Computed values

* V2SiB2 in P-6m2: DFT-r2SCAN mass density 5.01 g/cc, energy relative to competing phases 84 meV atom⁻¹, E_coh per atom 5.95 eV atom⁻¹, Fermi-level density of states 0.45 per eV per atom
* Ba5Fe11BO23 in P3: DFT-r2SCAN mass density 4.77 g/cc, energy relative to competing phases 39 meV atom⁻¹, E_coh per atom 5.46 eV atom⁻¹
* CrTi₂O₅ in Cmcm: DFT-PBE mass density 4.09 g/cc, energy relative to competing phases 65 meV atom⁻¹, E_coh per atom 6.42 eV atom⁻¹, Fermi-level density of states 0.40 per eV per atom
* K₂OsAs₂ in Ibam: DFT-r2SCAN ΔH_f -0.34 eV atom⁻¹
* MgNb2N4 in Fd-3m: DFT-r2SCAN ΔH_f -1.10 eV atom⁻¹
* LiTi₂Pd in Fm3̄m: DFT-PBE average volume per atom 15.8 A^3/atom
* BeCoSiO₄ in I2₁2₁2₁: r2SCAN+U magnetization M 0.00 μB per atom
* wurtzite-stannite Ag₂HgSnS₄: DFT-HSE06 computed E_gap 1.03 eV; vs measured: band gap 1.32 eV (wurtzite-stannite)
* MgAu₂Ga in P6₃/mmc: DFT-r2SCAN average volume per atom 18.1 A^3/atom; vs measured: volume 17.91 Å³/atom (297 K, diffraction)
* Co₂O(PO₄) in C2/c: r2SCAN+rVV10 mass density 4.48 g/cc, energy relative to competing phases 13 meV atom⁻¹, E_coh per atom 5.28 eV atom⁻¹
* ThRhGe in I4₁md: DFT-PBEsol ΔH_f -0.91 eV atom⁻¹
* VAsO₄ in I4₁md: DFT-HSE06 computed direct gap E_g^dir 1.67 eV, mass density 5.43 g/cc
* RbTaNiAs₂ in I4̄m2: a learned potential, which relaxed it where DFT didn't volume V from ML-potential-only geometry optimization 22.80 A^3/atom, formation energy E_f from a purely MLIP-based relaxation -0.541 eV atom⁻¹, MLIP E_hull (MLIP-relaxed structure) -1 meV atom⁻¹
* NaCdSb in P6₃/mmc: HSEsol computed direct gap E_g^dir 0.74 eV, mass density 5.14 g/cc, energy relative to competing phases 71 meV atom⁻¹
* KCuF₃ in P4/mbm: DFT-PBE magnetization M 0.00 μB per atom
* NaPBr₆ in R3: DFT-r2SCAN average volume per atom 30.2 A^3/atom
* K2CuTaSe4 in Fddd: r2SCAN+rVV10 average volume per atom 28.5 A^3/atom; vs measured: volume 28.92 Å³/atom (293 K, diffraction)
* CrOBr in Pmmn: DFT-PBE mass density 4.10 g/cc, energy relative to competing phases 58 meV atom⁻¹, E_coh per atom 4.27 eV atom⁻¹
* La4O4Se3 in Cm, no spin: r2SCAN+rVV10 average volume per atom 21.0 A^3/atom; vs measured: La4O4Se3 (Amm2): volume 21.19 Å³/atom (diffraction)
* MnNbO₃ in Im3̄: DFT-r2SCAN ΔH_f -2.31 eV atom⁻¹
* Rb₂Te₂ in P2/m: an optimally tuned hybrid (PBE-based, with a spin-orbit correction) offset of the lowest direct gap above the band gap, calculated with the optimally tuned hybrid 0.07 eV
* Cs₂(N₃)Br in P4/mbm: r2SCAN+rVV10 average volume per atom 26.6 A^3/atom
* Mn₃Si₂Te₆ in P3̄1c: DFT-r2SCAN largest local moment 4.47 μB, magnetic polarization J 0.19 T, lowest energy among non-FM spin configurations, referenced to FM -51 meV per magnetic atom; vs measured: ordered moment 4.2 μB (single crystal, for Mn, 4 K, single-crystal neutron diffraction)
* zircon-type EuPO₄: the Hubbard-I limit (on PBEsol, with multiplets scaled to measurement) Δ_CT (occupied bands → 4f states) 3.36 eV, valency of the lanthanide ion within Hubbard-I 3
* Cs2AgCuBr6 in I4/mmm: DFT-HSE06 computed E_gap 0.00 eV
* CaAlF₅ in Cm: DFT-PBE mass density 2.79 g/cc, energy relative to competing phases 78 meV atom⁻¹, E_coh per atom 5.22 eV atom⁻¹
* RaBaZr₂O₆ in P4/mmm: DFT-r2SCAN mass density 7.06 g/cc, energy relative to competing phases 0 meV atom⁻¹, E_coh per atom 6.75 eV atom⁻¹
* La₄O₄SeS in C2/c: DFT-PBE mass density 5.93 g/cc, E_coh per atom 6.63 eV atom⁻¹
* CuNi₃O₄ in Cmmm: DFT-r2SCAN (remark: the magnetic order is undecided) magnetization M 0.00 μB per atom
* Ho₃W₂B₁₀ in C2/m: DFT-PBE shear modulus G 195 GPa, modulus of elasticity 455 GPa
* Li₂BaSiSe₄ in I4̄2m: r2SCAN+rVV10 ΔH_f -1.42 eV atom⁻¹
* CsKHg2F6 in P63/mmc: DFT-r2SCAN mass density 5.78 g/cc, energy relative to competing phases 73 meV atom⁻¹, E_coh per atom 2.89 eV atom⁻¹